ZrTi3N4 in Cmmm, orthorhombic / revTPSS / density of states within about 0.2 eV of the Fermi level 0.399 states/eV per atom
Pb5CdSe3Te3 in P3m1, trigonal, (11-20) biaxial strain, ε = -3% / GFN1-xTB (tight binding) / energy relative to the unstrained cell 19.86 meV/atom / mean in-plane stress, positive in tension -3.994 GPa
Cu2AlBSe4 in I-4, tetragonal / DFT (PBEsol) / electron effective mass 0.13 m_e
Hf2ReS3Se3 in Cm, monoclinic / OFR2 / density of states within about 0.2 eV of the Fermi level 0.200 states/eV per atom
Tm3PbB in Pm-3m, cubic / PBEsol+U+SOC / magnetic moment 1.09 μB/atom
CdMg3Se2Te2 in R3m, rhombohedral / MACE-MPA-0 (machine-learned potential) / shear modulus (Hill average) 14.42 GPa / Young's modulus (Hill average) 38.61 GPa / elastic constant C11 62.63 GPa / elastic constant C12 30.37 GPa / elastic constant C13 25.89 GPa / elastic constant C33 69.67 GPa
WCu3Ni4 in I4/mmm, tetragonal / DFT (PBEsol) / volume 11.4 Å³/atom
Zn2TiO4 in P4322, tetragonal, (001) biaxial strain, ε = -0.75% / HSE06 hybrid DFT / lattice constant a 5.969 Å / lattice constant c 8.497 Å / density 5.324 g/cm³ / mean distance to the nearest neighbour 1.948 Å / shortest distance from Zn to its first shell of neighbours 1.976 Å / longest distance from Zn to its first shell of neighbours 2.149 Å [experiment: unstrained Zn2TiO4 (P4122): a = 5.993, c = 8.427 Å (powder); unstrained Zn2TiO4 (spinel, Fd-3m): density = 5.12 g/cm³]
AgIn4AlSe8 in P-42m, tetragonal / MACE-MPA-0+D3(BJ) (machine-learned potential) (remark: without LO-TO splitting) / highest zone-center phonon 344 cm-1
Cs2GeClBr3 in Immm / rSCAN (remark: doubtful) / reflectance at 589 nm 17.01 % / extinction coefficient at 589 nm 0.555
Sr2ZrNbO6 in C2/m, monoclinic / SOGGA11 / density of states within about 0.2 eV of the Fermi level 0.228 states/eV per atom
Cd8Se3Te5 in P3m1, trigonal / HSE06 hybrid DFT / calculated smallest direct gap 1.102 eV
Pt4NiAl2Si3 in Amm2, orthorhombic / HSE06 hybrid DFT (remark: doubtful: it includes the strain energy of another functional's geometry) / formation energy -0.59 eV/atom
CuCNS in P63mc, hexagonal, uniaxial strain ε = -3% along [11-20] / CHGNet 0.3.0+D3(BJ) (machine-learned potential) / volume 15.8 Å³/atom [experiment: unstrained CuCNS (Pbca): volume = 16.53 Å³/atom (diffraction)]
BaPtN in P42/mmc, tetragonal / r2SCAN meta-GGA / formation energy -0.80 eV/atom
HfFe4Al8 in I4/mmm, tetragonal, under an applied pressure of 7.5 GPa / HSE06 hybrid DFT / magnetic moment 0.57 μB/atom
open-framework Si (Si24) in Cmcm, -0.8% uniaxial strain along [001] / r2SCAN meta-GGA / hole mass (harmonic mean over directions) 0.298 m_e / energy relative to the unstrained cell 0.614 meV/atom / uniaxial stress, positive in tension -1.133 GPa [experiment: unstrained Si (Fd-3m): hole mass = 0.5 m_e (density-of-states)]
CuAg7 in Fm-3m, cubic / EAM (force field) / bulk modulus 106 GPa
AgTi7 in Fm-3m, cubic / N12 / density of states within about 0.2 eV of the Fermi level 1.907 states/eV per atom
Zr6CrSb2 in P-62m, hexagonal, uniaxial strain ε = -0.5% along [1-100] / r2SCAN meta-GGA / volume 21.5 Å³/atom
PbSnSb2O8 in C2/m / DFT (PBEsol) / hole mass (harmonic mean over directions) 0.944 m_e
Hf3VMoC5 in Cm / PET-OMat-S (machine-learned potential) / volume 11.4 Å³/atom
Na3GaI4 in I4/mmm, tetragonal, uniaxial strain ε = -3% along [110] / PET-OMat-S (machine-learned potential) / volume 35.1 Å³/atom
Ru3Al4 in R-3m / r2SCAN meta-GGA / volume 14.7 Å³/atom